DFT results

## Au3TaTe4 (space group P-42m)
DFT-PBEsol results
formation energy from the elements: -0.01 eV atom⁻¹

## MoPt3Si5 (space group P3m1)
DFT-HSE06 results
formation energy from the elements: -0.37 eV atom⁻¹

## Ti8Re (space group I4/mmm)
DFT-r2SCAN results
formation energy from the elements: -0.04 eV atom⁻¹

## FeCo2Ni (space group I-4m2)
DFT (LDA) results
formation energy from the elements: 0.00 eV atom⁻¹

## Si4CSn2Ge (space group P1)
DFT-PBEsol results
formation energy from the elements: 0.31 eV atom⁻¹

## Mo3WSe8 (space group P-6m2)
r2SCAN+rVV10 results
remark: doubtful: it includes the strain energy of another functional's geometry
formation energy from the elements: -0.71 eV atom⁻¹

## AuRhS2 (space group P2/c)
DFT-PBEsol results
formation energy from the elements: -0.38 eV atom⁻¹

## Nb2Mo2CN2 (space group Imm2)
DFT-r2SCAN results
formation energy from the elements: -0.61 eV atom⁻¹

## InGaAl8As4Bi6 (space group Pm)
PET-MAD-S 1.6 (machine-learned potential) results
formation energy from the elements: -0.17 eV atom⁻¹

## Ti2FeNi9 (space group P4/mmm)
MACE-MPA-0 (machine-learned potential) results
formation energy from the elements: -0.33 eV atom⁻¹

## CuHg2GaSe4 (space group Ama2)
DFT-PBEsol results
formation energy from the elements: -0.34 eV atom⁻¹

## Mg4Cd3Se5Te2 (space group R3m)
DFT-PBEsol results
formation energy from the elements: -0.80 eV atom⁻¹

## BClBrI (space group P21/m)
PET-MAD-S 1.6+D3(BJ) (machine-learned potential) results
formation energy from the elements: -0.77 eV atom⁻¹

## PtPdNi5 (space group Imm2)
PET-OMat-S (machine-learned potential) results
formation energy from the elements: 0.01 eV atom⁻¹

## Hf2ScN (space group P63/mmc)
MACE-MPA-0 (machine-learned potential) results
formation energy from the elements: -0.95 eV atom⁻¹

## Hf2SSeTe2 (space group Pmm2)
DFT-r2SCAN results
remark: doubtful: it includes the strain energy of another functional's geometry
formation energy from the elements: -1.10 eV atom⁻¹

## wurtzite-stannite CZGS (space group Pmn21)
DFT-PBEsol results
formation energy from the elements: -0.49 eV atom⁻¹

## CaLaAlS4 (space group P21/m)
DFT-r2SCAN results
formation energy from the elements: -2.03 eV atom⁻¹

## Nb2Co3Ge (space group P63/mmc)
DFT-r2SCAN results
remark: doubtful: it includes the strain energy of another functional's geometry
formation energy from the elements: -0.23 eV atom⁻¹

## Nb5Cu2 (space group I4/mmm)
PET-OMat-S (machine-learned potential) results
formation energy from the elements: 0.05 eV atom⁻¹

## MgHg2ZnTe4 (space group R3m), R3m order with 30% unlike pairs
DFT-HSE06 results
formation energy from the elements: -0.53 eV atom⁻¹

## ordered GeS0.8Se1.2 (space group C2/m)
DFT (LDA) results
remark: doubtful: it includes the strain energy of another functional's geometry
formation energy from the elements: -0.28 eV atom⁻¹

## MoCo3 (space group Pmmn)
DFT-PBEsol results
formation energy from the elements: -0.08 eV atom⁻¹
observed: MoCo3 (P63/mmc): formation enthalpy = -21.2 kJ/mol (298 K, solid-electrolyte emf data)

## P3Se4 (space group R-3m)
r2SCAN+rVV10 results
formation energy from the elements: 0.19 eV atom⁻¹